{"formula": "BaCaMg4Sb4", "sg": "Cmme", "case": "2 + 2 superlattice", "xc": "r2SCAN", "theoretical electronic band gap [eV]": 0.62}
{"formula": "tantalum disulphide (TaS₂)", "case": "nanosheet", "xc": "LDA", "theoretical electronic band gap [eV]": 0.00}
{"formula": "dirubidium manganese tetrachloride (Rb₂MnCl₄)", "sg": "I4/mmm", "xc": "DD-r2SCANH", "remark": "not the ground state", "theoretical electronic band gap [eV]": 6.21}
{"formula": "TaNiPt", "sg": "C2/m", "case": "2 + 2 superlattice", "xc": "PBEsol", "theoretical electronic band gap [eV]": 0.00}
{"formula": "Cu₂TlInSe₄", "sg": "I-4", "case": "superlattice period 1 + 1", "xc": "LDA", "theoretical electronic band gap [eV]": 0.00}
{"formula": "Cr2B", "sg": "I4/mcm", "experiment": "band gap 0 eV (tetragonal, metallic, no gap)", "xc": "r2SCAN+rVV10", "theoretical electronic band gap [eV]": 0.00}
{"formula": "MnFeW₂P₄", "sg": "P-3m1", "case": "superlattice period 1 + 1", "xc": "PBEsol+DMFT", "theoretical electronic band gap [eV]": 0.00}
{"formula": "Pt₂B", "sg": "P6₃/mmc", "xc": "HISS", "theoretical electronic band gap [eV]": 0.00}
{"formula": "orthorhombic silicon(IV) sulfide", "xc": "HSE06+D3", "theoretical electronic band gap [eV]": 4.05}
{"formula": "Ti₄CdAu", "sg": "P4/mmm", "case": "superlattice period 1 + 1", "xc": "mBEEF", "theoretical electronic band gap [eV]": 0.00}
{"formula": "NiPtO₄", "sg": "P-3m1", "case": "superlattice period 2 + 2", "xc": "HISS+SOC", "theoretical electronic band gap [eV]": 1.87}
{"formula": "Nb₃In", "sg": "Pm-3n", "experiment": "band gap 0 eV (a metal, no gap)", "xc": "HSE06", "theoretical electronic band gap [eV]": 0.00}